First-principles data

Formula, Symmetry, observed, Theory, Remark, Bulk modulus B [GPa]
Er2 Ga1 La1, "P4/mmm, tetragonal", -, MACE-MPA-0 (machine-learned potential), -, 47
As2 Hf1 Pd1 Sr1, "I-4m2, tetragonal", -, PET-OMat-S (machine-learned potential), -, 60
PdPt5Sn2, I4/mmm, -, SevenNet-0 (machine-learned potential), -, 178
F6 Na1 Ta1, "Fm-3m, cubic", bulk modulus 14.47 GPa (high-pressure powder diffraction), PET-MAD-S 1.6 (machine-learned potential), -, 26
Cd1 Mg1 O2, "I-42d, tetragonal", -, MACE-MPA-0 (machine-learned potential), -, 97
C1 Ge3, "R-3m, rhombohedral", -, PET-OMat-S (machine-learned potential), -, 69
Mg1 Te4 Y2, "R-3m, rhombohedral", -, rVV10, -, 31
K1 Sc1 Te2, "P63/mmc, hexagonal", -, LDA, -, 37
Ca1 Mg2 O4 V1, "Cmmm, orthorhombic", -, PBEsol, not the ground state, 146
Al1 In1 Pt6, "P4/mmm, tetragonal", -, SevenNet-0 (machine-learned potential), -, 204
I3 Mg3 P1, "Pm, monoclinic", -, PBEsol, -, 19
Ga1 Ir1 S1, "Pmn21, orthorhombic", -, PBEsol, -, 152
C2 La1 Pt1, "Amm2, orthorhombic", -, PBEsol, -, 150
Au1 Ni5, "P4/mmm, tetragonal", -, BEEF-vdW, -, 162
Au2In2SnSb, R3m, -, PET-OMat-S (machine-learned potential), -, 62
Al1 In1 Se3, "R32, rhombohedral", -, PET-OMAD-S (machine-learned potential), -, 72
Al2 As3 Bi1 In2, "Amm2, orthorhombic", -, PBEsol, -, 55
Pd2 Pt1 Se6, "R-3, rhombohedral", -, rVV10, -, 61
Al10 Nb1 Ta1, "P312, trigonal", -, PET-OMat-S (machine-learned potential), -, 107
Na3LiTe2, P-4m2, -, PBEsol, -, 22
Bi1 La1 Na2 S3 Se1, "Pm, monoclinic", -, PBEsol, -, 41
HfMnCoRh, F-43m, -, PET-OMat-S (machine-learned potential), -, 150
W5GeSi4, P4/mmm, -, PET-MAD-S 1.6 (machine-learned potential), -, 233
Ag4 S3, "I41/amd, tetragonal", -, MACE-MPA-0 (machine-learned potential), -, 48
Cs1 Cu1 K4 O2 Se1, "P4/mmm, tetragonal", -, MACE-MPA-0 (machine-learned potential), -, 20
Ba2 I6 K1 Tl1, "R3, rhombohedral", -, PBEsol, -, 13
S2 Se4 Zr3, "P3m1, trigonal", -, MACE-MPA-0+D3(BJ) (machine-learned potential), -, 35
GaAl3AsSb3, Amm2, -, N12, -, 57
Pb2 S3 Se1 Sn2, "Cm, monoclinic", -, PBEsol, -, 58
Ca1 Ga1 In1 S2 Te2, "P1, triclinic", -, PBEsol, -, 22
Fe1 Pd1 Pt1 V1, "I-4m2, tetragonal", -, PBEsol, doubtful, 217
ZnLa2, P4/mmm, -, PBEsol, -, 37